Formula & Space group & Case & experiment & Theory & Remark & Result \\
\hline
In2AlAs2Sb & P3m1 & - & - & DFT-LDA & - & bulk modulus B_0 59 GPa \\
ordered Cd0.5Zn0.5Se0.5Te0.5 & P3m1, No. 156 & biaxially strained by +2.25% in the (11-20) plane & - & DFT-LDA & - & volume 28.2 Å^3/atom \\
ZnCl2 & R-3m & on the lattice of NiCl2 & - & rev-vdW-DF2 & - & avg. NN distance r_NN 2.437 Å; ⟨d⟩ from the Zn site to its 6 NNs 2.437 Å \\
In2GaPSb2 & P3m1, No. 156 & - & - & PET-MAD-S 1.6 (machine-learned potential) & - & bulk modulus B_0 50 GPa \\
ZrTiSi2 & Pmn21 & -1% biaxial strain in the (010) plane & - & PET-OMat-S (machine-learned potential) & - & strain energy per atom 2.876 meV/atom; mean in-plane stress σ_∥ (positive = tensile) -2.737 GPa \\
ordered Hf0.5Ti0.5O2 & R-3m, No. 166 & - & - & DFT (PBE) & - & volume 10.2 Å^3/atom \\
La3YO6 & R-3, No. 148 & biaxially strained by -3% in the (0001) plane & - & DFT (PBE) & - & theoretical min. direct gap 3.860 eV \\
ordered Ge0.2Si0.8 & R-3m, No. 166 & - & Ge0.2Si0.8 (alloy, amorphous): optical gap 1.62 eV (film, hydrogenated (a-Si1-xGex:H), glow discharge) & DFT (PBE) & - & theoretical energy band gap 0.52 eV \\
CuPt-ordered GaAlAs2 & R3m & at 2 GPa & - & DFT (PBEsol) & without LO-TO splitting & highest optical phonon frequency at Γ 370 cm^-1 \\
LiAgIn2S4 & I-4, No. 82 & - & - & DFT (PBEsol) & doubtful & direction-averaged optical dielectric constant 6.348 \\
Au3Al2GaSe6 & Cm & - & - & DFT (PBEsol) & - & ⟨d⟩ from the Se site to its 4 NNs 2.545 Å \\
HfIn3N4 & Pm-3m, No. 221 & in the unit cell of HfTi3N4 & - & DFT (PBEsol) & - & bulk modulus B_0 478 GPa \\
ordered LaCl1.5I1.5 & Amm2, No. 38 & - & - & PBE+D3(BJ) & - & volume 31.4 Å^3/atom \\
TiTa2W2Cr & C2/m & +3.6% uniaxial strain along [100], other dimensions held & - & DFT (PBEsol) & - & avg. NN distance r_NN 2.720 Å; shortest bond length from Ti to its first coordination sphere 2.562 Å; distance from titanium to the furthest atom in its first coordination sphere 2.612 Å \\
ZrSn3S8 & R-3m, No. 166 & uniaxially strained by -0.8% along [0001] & - & PET-OMat-S (machine-learned potential) & - & strain energy per atom 0.352 meV/atom; axial stress under uniaxial loading (tensile positive) -0.574 GPa \\
PbZnS2 & P-6m2, No. 187 & - & - & HSE06 hybrid DFT & - & theoretical min. direct gap 0.714 eV \\
orthorhombic perovskite barium titanium oxide & - & - & highest zone-centre phonon 532 cm⁻¹ (Raman scattering) & DFT (PBEsol) & without LO-TO splitting & highest optical phonon frequency at Γ 521 cm^-1 \\
α-iron sesquioxide & - & biaxially strained by +4.5% in the (0001) plane & Fe2O3 (hematite, R-3c): band gap 2.1 eV (n-type) & LDA+U & doubtful: the run may have ended in a false, metastable or unconverged electronic or spin state & theoretical energy band gap 1.82 eV \\
FeCrSi2 & P2_1, No. 4 & - & - & rSCAN & - & net magnetic moment μ 0.45 μB/atom \\
ordered HgS0.6Se0.4 & R3m, No. 160 & - & - & DFT-LDA & - & elastic tensor component C44 12.94 GPa; ν (Hill average) 0.386; polycrystalline P-wave velocity 3.194 km/s; transverse wave speed c_T in a polycrystalline solid 1.376 km/s; Debye temperature from elastic constants 156.1 K \\
SnCdSe2 & P4/mmm & -1.2% uniaxial strain along [001] & - & r2SCAN meta-GGA & doubtful & average v_F 7.233 10⁵ m/s \\
NaPSeTe & P3m1, No. 156 & - & - & MS2 & - & theoretical min. direct gap 0.192 eV \\
CdBe4Au3 & R3, No. 146 & - & - & MACE-MPA-0 (machine-learned potential) & - & bulk modulus B_0 147 GPa \\
lutetium niobate (LuNbO4) & P-4m2, No. 115 & at p = 10 GPa & - & HSE06 hybrid DFT & - & theoretical energy band gap 2.92 eV \\